First-principles data

1. Ce₂HfO₆ (space group P-3m1), -3% uniaxial strain along [0001]: DFT (LDA) orientationally averaged effective hole mass (harmonic average) 1.589 m_e, total energy per atom referenced to zero strain 7.280 meV per atom, uniaxial stress (tension positive) -6.300 GPa
2. CAuClSe (space group Cmcm), -1.5% biaxial strain in the (010) plane: TASK orientationally averaged effective hole mass (harmonic average) 1.307 m_e
3. BiSe₂ (bismuth diselenide) (space group C2/m), +0.75% biaxial strain in the (001) plane: rev-vdW-DF2 orientationally averaged effective hole mass (harmonic average) 0.220 m_e, total energy per atom referenced to zero strain 0.900 meV per atom, avg. in-plane stress (+ = tension) 0.720 GPa
4. Al₄Te₃O₃ (space group Cm): DFT-PBEsol (remark: doubtful) orientationally averaged effective hole mass (harmonic average) 1.119 m_e
5. BaTi₂O₅ (barium dititanate) (space group Pnma): DFT-r2SCAN orientationally averaged effective hole mass (harmonic average) 3.269 m_e
6. CdTe (cadmium telluride) (space group R-3m): r2SCAN+D3(BJ) orientationally averaged effective hole mass (harmonic average) 0.401 m_e, Voigt–Reuss–Hill shear modulus 11.91 GPa, VRH-averaged elastic modulus E 30.46 GPa, single-crystal elastic constant C11 58.78 GPa, single-crystal elastic constant C12 24.62 GPa; vs experimental value: CdTe (F-43m): hole mass 0.72 mₑ (of the heavy hole), shear modulus 14.2 GPa, Young's modulus 37.3 GPa
7. BaSrTiS₄ (space group I4mm): TASK orientationally averaged effective hole mass (harmonic average) 0.658 m_e
8. HfPoSe₄ (space group P2/m): rVV10 orientationally averaged effective hole mass (harmonic average) 0.325 m_e